We ran LDA on β-gallium(III) oxide (space group No. 12) and found that its volume is 10.4 Å³/atom. As measured, it has a volume of 10.44 Å³/atom (273 K, diffraction).
We ran PET-OMat-S (machine-learned potential) on Ta2V2WRu (space group P4mm) and found that its highest zone-centre vibration of the computed cell is 294.0 cm⁻¹ and its energy of mixing from Ta4WRu and V4WRu in the P4/mmm structure is 23.09 meV/atom.
When Ta4ZrRh (space group No. 123) is calculated with PBEsol, the density of states within about 0.2 eV of the Fermi level is 0.964 states/eV per atom, the Drude plasma energy (mean over directions) is 5.300 eV, the Drude plasma energy (in the basal plane) is 5.749 eV, the Drude plasma energy (along c) is 4.262 eV, the resistivity times mean free path, ρλ (mean over directions) is 8.313 10⁻¹⁶ Ω m² and the resistivity times mean free path, ρλ (in the basal plane) is 7.258 10⁻¹⁶ Ω m².
We ran PBEsol on Ti2MoZr6N3 (space group No. 12) ([010] axis strained uniaxially by -3%) and found that its lowest optical phonon at the zone centre (negative if imaginary) is 81.66 cm⁻¹.